(C4H4N2)(C6H2O4Cl2) (P-1): calculated and measured properties

### Volume
| source | value | notes |
|---|---|---|
| HSE06+D3(BJ) | 11.91 Å³/atom | calculated |
| r2SCAN+D4 | 11.58 Å³/atom | calculated |
| r2SCAN+rVV10 | 11.28 Å³/atom | calculated |
| r2SCAN+D3(BJ) | 11.49 Å³/atom | calculated |
| rVV10 | 11.53 Å³/atom | calculated |
| HSE06+D3 | 12.03 Å³/atom | calculated |
| lab | 12.24 Å³/atom | 250 K, diffraction |